Calculated properties

Q: What does HSE06 give for neutral V_O (site 2 of 3) in magnesium yttrium zirconium oxide MgY2ZrO6 (P21/c) (40 atoms per supercell)?
A: The computed maximum gap around the Fermi energy is 3.624 eV and the computed HOMO-LUMO gap is 2.240 eV.

Task: estimate the HSE06@PBE result for Bi_Sn in PbCl2-type SnCl2 (doped with 12.5% bismuth).
Answer: computed maximum gap around the Fermi energy 1.672 eV, computed HOMO-LUMO gap 1.399 eV, total spin moment m_s of the cell 1 Bohr magnetons and largest local magnetic moment (spin contribution) 0.298 Bohr magnetons
Experimentally, undoped SnCl2 (Pnma) has a band gap of 3.9 eV (300 K, diffuse reflectance).

Q: What does DSH give for a neutral Ge vacancy (site 2 of 2) in YGe2TaO8 (I-4) (24-atom cell)?
A: The computed maximum gap around the Fermi energy is 4.025 eV, the computed HOMO-LUMO gap is 4.025 eV, the total spin moment m_s of the cell is 4 Bohr magnetons and the largest local magnetic moment (spin contribution) is 0.766 Bohr magnetons.

Q: What does r2SCAN give for S substituting for Se in a sheet of BiSeBr (1 in 12)?
A: The computed maximum gap around the Fermi energy is 1.924 eV and the computed HOMO-LUMO gap is 1.924 eV.

Q: What does HSE06 give for FrAsTeO6 (P312)?
A: The computed maximum gap around the Fermi energy is 4.712 eV and the computed HOMO-LUMO gap is 4.712 eV.

Task: estimate the rMS-RPBEl result for Se substituting for S (site 2 of 2) in Rb2Ag2GeS4 (C2/c) (1 in 16).
Answer: computed maximum gap around the Fermi energy 2.400 eV and computed HOMO-LUMO gap 2.400 eV

Task: estimate the DSH result for Mg_Hf in hafnium sulfide HfS3 (P21/m) (doped with 25% magnesium) (remark: doubtful: the cells may be in different spin or electronic states, so their differences needn't come from the stated change).
Answer: computed maximum gap around the Fermi energy 2.546 eV and computed HOMO-LUMO gap 2.546 eV
Measurements on undoped HfS3 (ZrSe3 type, P21/m) find an optical gap of 1.95 eV (diffuse reflectance spectroscopy).

Task: estimate the r2SCAN result for a 2D form of Ge2AlTaO6.
Answer: computed maximum gap around the Fermi energy 3.181 eV and computed HOMO-LUMO gap 3.181 eV

Task: estimate the HSE06 result for neutral V_Cd in francium cadmium chloride FrCdCl3 (Pm-3m) (40 atoms per supercell) (remark: doubtful: the moment doesn't fit the electron count, so bands are partly filled on this k-mesh).
Answer: computed maximum gap around the Fermi energy 3.566 eV, computed HOMO-LUMO gap 0.000 eV, total spin moment m_s of the cell 0.750 Bohr magnetons and largest local magnetic moment (spin contribution) 0.050 Bohr magnetons

Q: What does r2SCAN+rVV10 give for Mn_Cu in CuBC4N4 (P-43m) (substitution level 1/4) (remark: doubtful: the run may have ended in a false, metastable or unconverged electronic or spin state)?
A: The computed maximum gap around the Fermi energy is 2.368 eV and the computed HOMO-LUMO gap is 0.000 eV.

Task: estimate the HISS result for Y_Sc in scandium indium sulfide ScIn3S6 (P21/m) (substitution level 1/4).
Answer: computed maximum gap around the Fermi energy 2.503 eV and computed HOMO-LUMO gap 2.503 eV

Task: estimate the HSEsol result for In2S3 (Pbam).
Answer: computed maximum gap around the Fermi energy 2.017 eV and computed HOMO-LUMO gap 2.017 eV
In experiments on In2S3 (beta, tetragonal, I41/amd), the band gap is 2.0 eV (single crystal, optical absorption).

Task: estimate the N12-SX result for N_O (2-fold site) in CsFeS2O8 (P-3) (doped with 4.17% nitrogen) (remark: not the ground state).
Answer: computed maximum gap around the Fermi energy 2.442 eV, computed HOMO-LUMO gap 2.442 eV, total spin moment m_s of the cell 14 Bohr magnetons and largest local magnetic moment (spin contribution) 4.207 Bohr magnetons

Q: What does HSE06 give for CdZn3SeTe3 (R3m)?
A: The computed maximum gap around the Fermi energy is 1.803 eV and the computed HOMO-LUMO gap is 1.803 eV.

Q: What does PBEsol give for Te_Si in chalcopyrite MgSiAs2 (I-42d) (substitution level 1/8)?
A: The computed maximum gap around the Fermi energy is 0.339 eV and the computed HOMO-LUMO gap is 0.075 eV.
As measured, undoped MgSiAs2 (I-42d) has an optical gap of 1.83 eV (at an unstated temperature).

Q: What does HSE06 give for Li_Hg in mercury zinc selenide HgZn3Se4 (P3m1) (substitution level 1/4)?
A: The computed maximum gap around the Fermi energy is 1.580 eV and the computed HOMO-LUMO gap is 0.000 eV.

Task: estimate the r2SCAN+D4 result for BaO8Cl2 (Fddd).
Answer: computed maximum gap around the Fermi energy 6.780 eV and computed HOMO-LUMO gap 6.780 eV

Task: estimate the HSE06 result for B_Si in ilmenite-type ZnSiO3 (substitution level 1/8).
Answer: computed maximum gap around the Fermi energy 4.740 eV, computed HOMO-LUMO gap 0.000 eV, total spin moment m_s of the cell 1 Bohr magnetons and largest local magnetic moment (spin contribution) 0.232 Bohr magnetons

Task: estimate the HSE06 result for neutral Lu_La in lanthanum lutetium aluminum oxide LaLuAl2O6 (Imm2) (40 atoms per supercell).
Answer: computed maximum gap around the Fermi energy 6.042 eV and computed HOMO-LUMO gap 6.042 eV

Q: What does revTPSS give for S_O (site 6 of 6) in lead titanium tin oxide Pb3Ti2SnO9 (Pmm2) (substitution level 1/18)?
A: The computed maximum gap around the Fermi energy is 1.471 eV and the computed HOMO-LUMO gap is 1.471 eV.

Q: What does HSE06 give for a neutral As interstitial in Ga5As4Sb (I-4) (40-atom cell)?
A: The computed maximum gap around the Fermi energy is 0.475 eV, the computed HOMO-LUMO gap is 0.475 eV, the total spin moment m_s of the cell is 1 Bohr magnetons and the largest local magnetic moment (spin contribution) is 0.264 Bohr magnetons.

Q: What does r2SCAN give for S_Se in Cd3Se2Te (Imm2) (substitution level 1/10)?
A: The computed maximum gap around the Fermi energy is 0.920 eV and the computed HOMO-LUMO gap is 0.920 eV.

Task: estimate the HSE06 result for Si substituting for O (1-fold site) in tetragonal PbTiO3 (P4mm) (1 in 18).
Answer: computed maximum gap around the Fermi energy 0.912 eV, computed HOMO-LUMO gap 0.912 eV, total spin moment m_s of the cell 2 Bohr magnetons and largest local magnetic moment (spin contribution) 0.556 Bohr magnetons

Task: estimate the HSE06+D3(BJ) result for 2H-MoSe2.
Answer: computed maximum gap around the Fermi energy 1.352 eV and computed HOMO-LUMO gap 1.352 eV
Experiment gives it a band gap of 1.1 eV (2H, indirect).

Task: estimate the HSE06 result for Gd_Y in A-type Y2O3 (P-3m1) (substitution level 1/18).
Answer: computed maximum gap around the Fermi energy 5.751 eV, computed HOMO-LUMO gap 5.751 eV, total spin moment m_s of the cell 7 Bohr magnetons and largest local magnetic moment (spin contribution) 6.910 Bohr magnetons
Experimentally, undoped Y2O3 (cubic, Ia-3) has a band gap of 5.6 eV.

Task: estimate the GW (G0W0@HSE06) result for Si_N (next to 1 Al, 2 Ga and 1 In) in indium gallium aluminum nitride InGaAlN3 (Cc) (doped with 4.17% silicon).
Answer: computed maximum gap around the Fermi energy 1.212 eV and computed HOMO-LUMO gap 1.212 eV

Q: What does DD-RSH-CAM give for Pb_Ca in scheelite-type CaWO4 (doped with 25% lead)?
A: The computed maximum gap around the Fermi energy is 6.418 eV and the computed HOMO-LUMO gap is 6.418 eV.

Task: estimate the HSE06 result for H_O (site 1 of 2) in magnesium manganese tin oxide MgMn2SnO6 (R3) (substitution level 1/24).
Answer: computed maximum gap around the Fermi energy 1.990 eV, computed HOMO-LUMO gap 1.990 eV, total spin moment m_s of the cell 33 Bohr magnetons and largest local magnetic moment (spin contribution) 4.325 Bohr magnetons

Task: estimate the PBEsol result for Ba_Y (site 2 of 2) in yttrium indium oxide YInO3 (P63cm) (substitution level 1/6).
Answer: computed maximum gap around the Fermi energy 2.043 eV and computed HOMO-LUMO gap 0.000 eV
When undoped YInO3 (P63cm) is measured, the band gap is 3.8 eV (powder, diffuse reflectance edge).

Task: estimate the HSE06 result for Ge_In (site 1 of 3) in scandium indium gallium nitride ScIn3GaN5 (Imm2) (substitution level 1/15).
Answer: computed maximum gap around the Fermi energy 1.194 eV and computed HOMO-LUMO gap 0.000 eV

Q: What does LDA (VWN) give for zinc blende ZnSe?
A: The computed maximum gap around the Fermi energy is 1.040 eV and the computed HOMO-LUMO gap is 1.040 eV.
As measured, it has a band gap of 2.7 eV (p-type).

Q: What does HSE06 give for the barium hafnium oxide Ba3Hf2O7 (I4/mmm)?
A: The computed maximum gap around the Fermi energy is 5.156 eV and the computed HOMO-LUMO gap is 5.156 eV.